Calculated properties

Crystal	Symmetry	System	Method	Remark	Result	experimental value
PdRu$_{3}$	Pm-3m, no. 221	-	PBE+D3(BJ)	without LO-TO splitting	top optical phonon 221 cm⁻¹	-
ZnBi	Pbca, no. 61	+3% biaxial strain in the (001) plane	DFT (PBEsol)	-	volume 27.1 Å³ per atom	unstrained ZnBi (P63mc): volume 33.44 Å³/atom (diffraction)
8H-zinc(II) sulfide	P6$_{3}$mc, no. 186	-0.8% biaxial strain in the (0001) plane	DFT-LDA	-	calculated band gap 2.25 eV	unstrained ZnS (8H, P63mc): band gap 3.83 eV
cubic strontium hafnium oxide	-	-	DFT (PBE)	-	Poisson's ratio (Hill average) 0.246; longitudinal speed of sound in a polycrystal 6.347 km/s; transverse speed of sound in a polycrystal 3.684 km/s; elastic Debye temperature 502.9 K	SrHfO3 (orthorhombic perovskite, Pnma): longitudinal speed of sound 6118 m/s (ceramic, 298 K, 91% dense, ultrasonic pulse-echo), transverse speed of sound 3531 m/s (ceramic, 298 K, 91% dense, ultrasonic pulse-echo), Debye temperature 490 K (ceramic, from elastic constants, 91% dense, ultrasonic pulse-echo)